In experiments on BaClF (P4/nmm), a = 4.38, c = 7.23 Å (E01 type, X-ray diffraction). When matlockite-type BaClF in P4/nmm is calculated with r2SCAN+D3, the a-axis lattice constant is 4.383 Å and the lattice parameter c is 7.209 Å. When Y2Mo4O15 (P21/c) is measured, a = 6.811, b = 9.583, c = 10.512 Å (monoclinic, single crystal, 293 K, single-crystal X-ray diffraction, on the paper's own axes). When Y$_2$Mo$_4$O$_{15}$ in P2$_1$/c, no. 14 is calculated with revPBE+D3 (remark: D3 may have made this false), the a-axis lattice constant is 6.864 Å, the cell length b is 9.615 Å, the lattice parameter c is 10.510 Å and the angle β between lattice vectors a and c is 105.52 degrees. When Ba$_3$ThSe$_7$ in Imm2, no. 44 is calculated with vdW-DF2, the a-axis lattice constant is 6.013 Å, the cell length b is 12.891 Å and the lattice parameter c is 9.859 Å. Experiment gives LaVO4 (P21/c) b = 7.283 Å (powder XRD at ambient pressure, on the paper's own axes). We ran HSEsol on LaVO4 in P21/c and found that its a-axis lattice constant is 6.642 Å, its cell length b is 7.218 Å, its lattice parameter c is 8.308 Å and its angle β between lattice vectors a and c is 125.60 degrees. When BaS (Fm-3m) is measured, a = 6.37 Å (face-centered cubic). When NaCl-type barium sulfide is calculated with PBE+D3, the a-axis lattice constant is 6.360 Å. In experiments on Na2O2 (P-62m), a = 6.208, c = 4.46 Å (diffraction). When sodium peroxide in P$\bar{6}$2m, no. 189 is calculated with PBEsol, the a-axis lattice constant is 6.195 Å and the lattice parameter c is 4.433 Å. We ran revPBE+D3 on Pr$_3$Ga$_3$Ge$_2$O$_{10}$S$_3$ in P$\bar{6}$2c, no. 190 and found that its a-axis lattice constant is 10.123 Å and its lattice parameter c is 7.397 Å. As measured, LaIn3 (Pm-3m) has a = 4.732 Å. When LaIn3 in Pm-3m is calculated with BLYP, the a-axis lattice constant is 4.925 Å. Measurements on MnGa4 (Im-3m) find a = 5.596 Å (cubic PtHg4 type, 300 K, powder X-ray diffraction). When MnGa4 in Im-3m is calculated with LDA, the a-axis lattice constant is 5.450 Å. In experiments on YNiSi3 (Cmmm), a = 3.93, b = 21.021, c = 3.96 Å (single crystal, single-crystal X-ray diffraction, on the paper's own axes). When YNiSi$_3$ in Cmmm, no. 65 is calculated with rVV10, the a-axis lattice constant is 3.967 Å, the cell length b is 21.111 Å and the lattice parameter c is 3.992 Å. When Ni2HfGa (Fm-3m) is measured, a = 6.045 Å (diffraction). We ran optB88-vdW on Heusler Ni$_2$HfGa and found that its a-axis lattice constant is 6.071 Å. When FeGa3 (P42/mnm) is measured, a = 6.263, c = 6.555 Å (tetragonal FeGa3 type, powder, X-ray diffraction). We ran HSEsol on iron trigallide in P4$_2$/mnm, no. 136 and found that its a-axis lattice constant is 6.130 Å and its lattice parameter c is 6.394 Å. Experimentally, CdGa2S4 (I-4) has a = 5.577, c = 10.08 Å (defect chalcopyrite, 298 K). We ran BLYP on cadmium thiogallate (CdGa$_2$S$_4$) and found that its a-axis lattice constant is 5.766 Å and its lattice parameter c is 10.602 Å. In experiments on HfB2 (P6/mmm), a = 3.142, c = 3.477 Å (AlB2 type). We ran r2SCAN0 on AlB2-type hafnium diboride in P6/mmm, no. 191 and found that its a-axis lattice constant is 3.131 Å and its lattice parameter c is 3.474 Å. Experimentally, Co2MnSi (Fm-3m) has a = 5.654 Å (L21, 298 K). When full-Heusler Co$_2$MnSi is calculated with r2SCAN0, the a-axis lattice constant is 5.757 Å. As measured, LiSrBO3 (P21/c) has a = 6.476, b = 6.684 Å (diffraction, on the paper's own axes). We ran r2SCAN on LiSrBO$_3$ in P2$_1$/c, no. 14 and found that its a-axis lattice constant is 6.478 Å, its cell length b is 6.699 Å, its lattice parameter c is 7.682 Å and its angle β between lattice vectors a and c is 122.64 degrees. Experimentally, V3Si (Pm-3n) has a = 4.722 Å (A15, with 0.25% Fe, Mn). We ran HSE06+D3 on cubic trivanadium silicide and found that its a-axis lattice constant is 4.575 Å. Experimentally, CoPdO2 (R-3m) has a = 2.83, c = 17.745 Å (3R delafossite, powder X-ray diffraction). When delafossite CoPdO2 in R-3m is calculated with PBE+D3, the a-axis lattice constant is 2.836 Å and the lattice parameter c is 17.769 Å. When ZnS (F-43m) is measured, a = 5.41 Å (quoted from Landolt-Börnstein). When zinc blende ZnS in F$\bar{4}$3m, no. 216 is calculated with revTPSS, the a-axis lattice constant is 5.413 Å. Measurements on KCN (Pmmn) find a = 4.192 Å (5 K, neutron powder diffraction, on the paper's own axes). We ran r2SCANh on KCN in Pmmn and found that its a-axis lattice constant is 4.198 Å, its cell length b is 6.078 Å and its lattice parameter c is 5.292 Å. Experimentally, BeBr2 (Ibam) has a = 5.569, b = 10.405, c = 5.543 Å (diffraction, on the paper's own axes). We ran vdW-DF3-opt2 on beryllium bromide in Ibam, no. 72 and found that its a-axis lattice constant is 5.434 Å, its cell length b is 10.284 Å and its lattice parameter c is 5.523 Å. As measured, La (P63/mmc) has a = 3.774, c = 12.171 Å (α, hexagonal). When dhcp lanthanum is calculated with HSE06+D3, the a-axis lattice constant is 3.662 Å and the lattice parameter c is 11.636 Å. Measurements on TiAu2 (I4/mmm) find a = 3.43 Å. When TiAu2 in I4/mmm is calculated with vdW-DF-cx, the a-axis lattice constant is 3.417 Å and the lattice parameter c is 8.491 Å. As measured, MnPS3 (C2/m) has a = 6.078, b = 10.533, c = 6.789 Å (monoclinic layered, single crystal, single-crystal XRD, on the paper's own axes). We ran revPBE on manganese phosphorus trisulfide in C2/m, no. 12 (remark: it relaxed far from the starting structure) and found that its a-axis lattice constant is 6.130 Å, its cell length b is 10.617 Å, its lattice parameter c is 9.602 Å and its angle β between lattice vectors a and c is 109.79 degrees. Experimentally, BiSeI (Pnma) has a = 8.707, b = 4.22, c = 10.584 Å (on the paper's own axes). We ran r2SCAN0 on bismuth selenoiodide in Pnma, no. 62 and found that its a-axis lattice constant is 8.924 Å, its cell length b is 4.238 Å and its lattice parameter c is 10.998 Å. As measured, IrS2 (Pnma) has a = 19.791, b = 3.567, c = 5.624 Å (diffraction, on the paper's own axes). We ran revTPSS on IrS2 in Pnma and found that its a-axis lattice constant is 19.895 Å, its cell length b is 3.578 Å and its lattice parameter c is 5.640 Å. When Gd(NO$_3$)(OH)$_2$ in P2$_1$, no. 4 is calculated with BEEF-vdW, the a-axis lattice constant is 6.522 Å, the cell length b is 3.788 Å, the lattice parameter c is 8.039 Å and the angle β between lattice vectors a and c is 95.75 degrees. When InTe (Fm-3m) is measured, a = 6.177 Å (298 K). We ran AM05 on rock salt indium monotelluride and found that its a-axis lattice constant is 6.171 Å. As measured, Sr (Fm-3m) has a = 6.08 Å (fcc, 298 K). We ran LAK on strontium in Fm$\bar{3}$m, no. 225 and found that its a-axis lattice constant is 6.116 Å. Experiment gives Be2SiO4 (R-3) a = 12.472, c = 8.251 Å (diffraction). When beryllium silicate in R$\bar{3}$, no. 148 is calculated with PBEsol, the a-axis lattice constant is 12.489 Å and the lattice parameter c is 8.250 Å. In experiments on V5O9 (P-1), a = 5.47 Å (four-circle X-ray diffraction, on the paper's own axes). We ran BLYP on Magnéli phase V$_5$O$_9$ in P$\bar{1}$, no. 2 and found that its a-axis lattice constant is 5.567 Å, its cell length b is 7.115 Å, its lattice parameter c is 8.492 Å, its unit cell angle ∠(b, c) is 69.43 degrees, its angle β between lattice vectors a and c is 75.26 degrees and its lattice angle γ is 70.74 degrees. Experiment gives B4C (R-3m) a = 5.61, c = 12.14 Å (hR15). We ran revPBE on rhombohedral boron carbide and found that its a-axis lattice constant is 5.668 Å and its lattice parameter c is 12.166 Å.